First-principles data

Formula; Space group; Case; Method; Atomic volume [Å^3/atom]; observed
Au2In2Sn3; I4/mmm, No. 139; uniaxially strained by +0.5% along [010]; DFT (PBEsol); 23.0; -
MgReS4; Cmmm, No. 65; -; DFT (r2SCAN); 20.2; -
Ga2Al3AsSb4; Cm; -1% uniaxial strain along [010]; PET-OMat-S (machine-learned potential); 28.6; -
GaLiNaS4Sb; P2/m, No. 10; -; hybrid DFT (HSE06); 19.4; -
O6SnV2; P-31m, No. 162; FM state; DFT (PBEsol); 10.4; -
AgCu4Sn; C2/m, No. 12; -; DFT (r2SCAN); 14.2; -
B2PSb; R3m, No. 160; -; SG4; 14.5; -
delafossite CuO2Sc; R-3m, No. 166; (11-20)-plane biaxial strain: +4.5%; rigid-ion Morse (force field); 13.6; unstrained CuO2Sc (R-3m): volume = 12.75 Å³/atom (diffraction)
HfPt2Se4Te2; Cm, No. 8; -; r²SCAN+D3(BJ); 24.4; -
rhodochrosite (MnCO3); R-3c; +2% uniaxial strain along [0001]; DFT (PBEsol); 10.1; unstrained MnCO3 (R-3c): volume = 10.29 Å³/atom (295 K, diffraction)
C4H4GaI3N2; P-1, No. 2; -; rVV10; 19.1; volume = 19.56 Å³/atom (123 K, diffraction)
ordered Cd0.25Hg0.75S; Pc, No. 7; -; hybrid DFT (HSE06); 26.0; -
CaSn2Te3; Immm, No. 71; -; DFT (LDA); 31.0; -
Bi3Cu2PSi2; C2, No. 5; -; DFT (PBEsol); 24.7; -
Au4Ca5Mg; P4/mmm, No. 123; uniaxially strained by +2.4% along [001]; DFT (r2SCAN); 25.2; -
C4H5F3O3; P-1, No. 2; 4.5 GPa; r²SCAN+D3(BJ); 8.0; C4H5F3O3 (P-1) at ambient pressure: volume = 9.98 Å³/atom (100 K, diffraction)
YNi2Mg3; P6/mmm; -; MACE-MPA-0 (machine-learned potential); 18.8; -
C10H6S2; P-1, No. 2; 0.5 GPa; r²SCAN+D3(BJ); 10.7; C10H6S2 (P-1) at ambient pressure: volume = 11.80 Å³/atom (298 K, diffraction)
Ni5Pt7; Pmm2, No. 25; (010)-plane biaxial strain: +1%; DFT (PBEsol); 13.4; -
HfSe10Sn4; P-3m1, No. 164; (0001)-plane biaxial strain: +0.5%; r²SCAN+D3(BJ); 26.2; -
Pt3Ti2W; P3m1, No. 156; 3 GPa; MACE-MPA-0 (machine-learned potential); 15.6; -
WMo2Se4Te2; P3m1; -; SevenNet-0+D3(BJ) (machine-learned potential); 21.8; -
Al3Cu3Pt; R3m, No. 160; -; SOGGA; 13.4; -
LuCoC2; P4/nmm; -; DFT (PBEsol); 10.5; -
Yb2FeH6; Fm-3m; -; hybrid DFT (HSE06); 9.0; -
CdCu2GeS3Se; P1, No. 1; 67% unlike-species pairs, P1 ordering; hybrid DFT (HSE06); 21.0; -
HgMg3Se3Te; R3m, No. 160; -; DFT (PBEsol); 28.4; -
Se5Sn2TeZr; P3m1, No. 156; -; r²SCAN+rVV10; 27.2; -
beta-oxygen; R-3m, No. 166; (0001)-plane biaxial strain: +2%; DFT (LDA); 14.8; -
Ba2Bi2Pb; Cmc21, No. 36; -; hybrid DFT (HSE06); 41.4; -
Al4Gd2NiSi2; I4/mmm, No. 139; -; DFT (PBEsol); 17.8; -
AgAuBr4; C2/m; -; rev-vdW-DF2; 30.2; -